At the DFT-PBE level, GdHgTl [P6_3/mmc] shows an E_f of -0.32 eV/atom. At the DFT-PBEsol level, Al5Sb4Bi [I-4m2] (remark: doubtful: it includes the strain energy of another functional's geometry) shows an E_f of -0.06 eV/atom. At the DFT-PBEsol level, NdS (neodymium monosulfide) [Fm-3m] (+2% (001) biaxial strain, out-of-plane dimension fixed) shows a DOS near E_F (about ±0.2 eV) of 7.383 states/eV per atom, a mean Fermi speed of 0.363 10⁵ m/s, a spin polarisation in the vicinity of the Fermi level of 96.35 % and a largest on-site spin moment of 3.466 μ_B. According to SevenNet-0 (machine-learned potential), ordered Hg0.25Mg0.75S0.5Se0.5 [P3m1] has an atomic volume of 26.1 Å^3/atom. At the DFT-PBE level, GeZn2PSb [P4mm] (pressurized to 3 GPa) shows a volume change of -5.596 %. According to PBE+D3, Mg2Zn5STe6 [R3m] (remark: doubtful: it includes the strain energy of another functional's geometry) has an E_f of -0.55 eV/atom. At the PET-OMat-S (machine-learned potential) level, LiI (lithium iodide) [P6_3mc] ((0001) plane strained biaxially by +2.4%) shows an atomic volume of 34.3 Å^3/atom. When unstrained LiI (Fm-3m) is measured, the volume is 27.00 Å³/atom (diffraction). According to SevenNet-l3i5 (machine-learned potential), Hf2N (dihafnium nitride) [P4_2/mnm] ((001) plane strained biaxially by +3.6%) has an atomic volume of 16.1 Å^3/atom. According to RPBE, AuLuCl4 [C2/m] has a calculated band gap E_g of 2.01 eV. At the MACE-MPA-0 (machine-learned potential) level, Sr2ZrPbO6 [P4/mmm] shows a lowest zone-center optical phonon frequency (negative if imaginary) of -92.96 cm⁻¹. According to DFT-PBEsol, K5NaSe3 [P-62m] (constrained to the K5AgSe3 lattice) has an average nearest-neighbor distance ⟨d_NN⟩ of 3.045 Å and an average distance from the Na site to its 3 nearest neighbors of 2.700 Å. At the SevenNet-l3i5+D3(BJ) (machine-learned potential) level, cubic perovskite strontium titanium trioxide ([111] axis strained uniaxially by +1.6%) shows an atomic volume of 12.1 Å^3/atom. When unstrained SrTiO3 (Pm-3m) is measured, the volume is 11.91 Å³/atom (diffraction). At the DFT-PBEsol level, ordered CaCd3Si0.5Ge0.5 [P4mm] ([001] axis strained uniaxially by -0.8%) shows a uniaxial stress (tension positive) of -0.555 GPa. According to DFT-PBEsol, ScAlO3 (scandium orthoaluminate) [R32] (+1.5% (11-20) biaxial strain, out-of-plane dimension fixed) (remark: doubtful) has an orientationally averaged effective hole mass (harmonic average) of 1.817 m₀. According to PET-MAD-S 1.6 (machine-learned potential), Hf3CN2 [P-3m1] (+1.6% biaxial strain in the (0001) plane, other dimensions held) has an E_strain of 9.550 meV per atom and an average in-plane normal stress (+ tensile, − compressive) of 7.806 GPa. According to DFT-PBE, Ta2O5 (ditantalum pentoxide) [Cmmm] (+4.5% (001) biaxial strain, out-of-plane dimension fixed) has a calculated minimum direct band gap of 2.715 eV. In experiments on unstrained Ta2O5 (Amm2), the band gap is 4.0 eV (powder, diffuse reflectance).